Calculated properties

We ran mBEEF on a neutral native As interstitial in Ga₃BN₂As₂ (space group Cm) (32-atom cell) and found that its density of states within about 0.4 eV of the Fermi level is 0.114 states/eV per atom.
When As substituting for Se (4-fold site) in LaSe2 (space group C2/m) (1 in 20) is calculated with MS0, the net spin moment of the cell is 1 μB and the largest spin moment on one atom is 0.319 μB.
We ran HISS on the (010) face of Y₂ScRh₃ (space group Cmmm) (14.1 Å film) and found that its work function is 3.39 eV.
We ran DFT (r2SCAN) on VIr₃ (space group P6₃/mmc) and found that its volume is 13.8 Å³/atom. When VIr3 (Pm-3m) is measured, the volume is 13.83 Å³/atom (diffraction).
When the (001) face of TiCo (space group Cmcm) (7.9 Å film) is calculated with hybrid DFT (HSE06) (remark: doubtful: it includes the strain energy of another functional's geometry), the surface energy is 2.60 J/m2.
When the (101) surface of Mg4HfAg5 (space group P4/mmm) (12.5 Å film) is calculated with hybrid DFT (HSE06), the computed band gap is 0.00 eV.
We ran hybrid DFT (HSE06) on the (110) face of Heusler NbCo₂Al (6.3 Å film) and found that its density of states within about 0.2 eV of the Fermi level is 0.329 states/eV per atom, its spin polarisation near the Fermi level is 51.46 % and its largest spin moment on one atom is 1.518 μB.
When a neutral Cr vacancy in CrAl₇ (space group Fm3̄m) (32-atom cell) is calculated with hybrid DFT (HSE06), the density of states within about 0.4 eV of the Fermi level is 0.315 states/eV per atom, the spin polarisation near the Fermi level is 4.16 %, the net spin moment of the cell is 11.38 μB and the largest spin moment on one atom is 3.675 μB.